## Bi3RuSc2O9 [P-3m1, no. 164]
r2SCAN meta-GGA results
calculated band gap Eg: 0.00 eV

## Cu5PS4Cl2 [Amm2, no. 38]
HSE06 hybrid DFT results
calculated band gap Eg: 2.55 eV

## ilmenite nickel(II) titanate [R-3, no. 148], +2% uniaxial strain parallel to [0001]
mBJ results
calculated band gap Eg: 3.38 eV

## Sn3HfSSe7 [Cm], -0.5% uniaxial strain along [010]
HISS results
calculated band gap Eg: 0.70 eV

## La3NiO [Pm-3m, no. 221]
HSE06 hybrid DFT results
calculated band gap Eg: 0.00 eV

## Sn5Ge3O8 [I4mm, no. 107]
r2SCAN meta-GGA results
calculated band gap Eg: 0.75 eV

## LaPtAlO6 [P312, no. 149], ε_biax = -1% in the (10-10) plane
DFT (PBEsol) results
calculated band gap Eg: 0.00 eV

## Hf3Pt2FeAl3 [P-62m, no. 189]
HSE06 hybrid DFT results
calculated band gap Eg: 0.00 eV

## Y3Cu4Ge4 [Immm, no. 71], +3% strain along [001], no Poisson relaxation
HSE06 hybrid DFT results
calculated band gap Eg: 0.00 eV

## TaWV2C4 [C2/m, no. 12]
vdW-DF3-opt1 results
calculated band gap Eg: 0.00 eV

## cadmium metaborate [I4/m, no. 87]
DD-RSH-CAM results
calculated band gap Eg: 6.25 eV

## post-perovskite MgGeO3 [Cmcm], +2% biaxial strain in the (100) plane, other dimensions held
r2SCAN meta-GGA results
calculated band gap Eg: 3.30 eV
expt.: unstrained MgGeO3 (Pbca): optical gap 5.68 eV (polycrystal, 295 K, diffuse reflectance)

## Ta4Mo3Ir [Pmmm], +2.4% biaxial strain in the (001) plane, other dimensions held
DFT (PBEsol) results
calculated band gap Eg: 0.00 eV

## PdGa [Pm-3m, no. 221]
HSE06 hybrid DFT results
calculated band gap Eg: 0.00 eV

## Pb2GeBr6 [R-3m, no. 166]
DD-RSH-CAM results
calculated band gap Eg: 3.47 eV

## Cs2CrClBr5 [I4mm, no. 107], under biaxial strain of +2.4% in the (001) plane, other dimensions fixed
HSE06 hybrid DFT results
calculated band gap Eg: 0.00 eV